Calculated properties

ordered Sr0.25Ba0.75S (P4/mmm) was studied in DFT-PBEsol, where its bulk modulus K equals 48 GPa.
Be2GePbP4 (I-4) was studied in DFT-PBEsol, where its bulk modulus K equals 79 GPa.
Within PET-MAD-S 1.6 (machine-learned potential), Y6MoO12 (R-3) is found to have a bulk modulus K of 148 GPa.
ScAlO3 (scandium aluminate) (R3c) was studied in PET-OMAD-S (machine-learned potential), where its bulk modulus K equals 185 GPa. Experiment gives ScAlO3 (Pnma) a bulk modulus of 218 GPa (isothermal equation of state from diffraction to 5.2 GPa).
Within DFT-PBEsol, YBi3O2S4 (Cm) is found to have a bulk modulus K of 76 GPa.
Ta4MoPd (P4/mmm) was studied in MACE-MPA-0 (machine-learned potential), where its bulk modulus K equals 226 GPa.
YGaAl2N4 (Pmm2) was studied in GAM, where its bulk modulus K equals 145 GPa.
Within hybrid DFT (HSE06), ReRh2 (Immm) is found to have a bulk modulus K of 349 GPa.
Na2Mg2Si2O7 (P-31m) was studied in MACE-MPA-0 (machine-learned potential), where its bulk modulus K equals 113 GPa.
Within PBE0, KLuO2 (P63/mmc) is found to have a bulk modulus K of 92 GPa.
SnSi6C (P3m1) was studied in hybrid DFT (HSE06), where its bulk modulus K equals 94 GPa.
Within DFT-PBEsol, Cd3ZnS3Te (R3m) is found to have a bulk modulus K of 58 GPa.
Nb2Mn3Si (R-3m) was studied in DFT-PBEsol, where its bulk modulus K equals 238 GPa.
NaAgGa2Te4 (I-4) was studied in MACE-MPA-0 (machine-learned potential), where its bulk modulus K equals 28 GPa.
Y3Au2Ge (P4/mmm) was studied in DFT-PBEsol, where its bulk modulus K equals 89 GPa.
NaPtPO4 (I4/mcm) was studied in DFT-PBEsol, where its bulk modulus K equals 39 GPa.
Nb4Mo3Ni (Pmmm) was studied in DFT-PBEsol, where its bulk modulus K equals 223 GPa.
Cs3La3TeS5 (Cm) was studied in MACE-MPA-0 (machine-learned potential), where its bulk modulus K equals 29 GPa.
Within PET-OMAD-S (machine-learned potential), Ti2Pt2GeSi (P-4m2) is found to have a bulk modulus K of 164 GPa.
Al2S2Se (Imm2) was studied in DFT (r2SCAN), where its bulk modulus K equals 36 GPa.
Mg2FeH6 (magnesium iron hydride) (Fm-3m) (P = 10 GPa) was studied in DFT-PBEsol, where its bulk modulus K equals 122 GPa. In the lab, Mg2FeH6 (Fm-3m) shows a bulk modulus of 75.4 GPa (powder, high-pressure synchrotron X-ray diffraction).
Within Stillinger-Weber (force field), Hg3Zn2S4Te (R3m) is found to have a bulk modulus K of 80 GPa.
In3Ga2AlP2As4 (P1) was studied in MACE-MPA-0 (machine-learned potential), where its bulk modulus K equals 63 GPa.
Within hybrid DFT (HSE06), CoFeB2 (Amm2) (remark: doubtful) is found to have a bulk modulus K of 240 GPa.